Sr(H2PO2)2 (C2/c): calculated and measured properties

Volume: measured: 12.49 Å³/atom (293 K, diffraction) | calculated: r2SCAN+rVV10 12.02 Å³/atom; r²SCAN 12.7 Å³/atom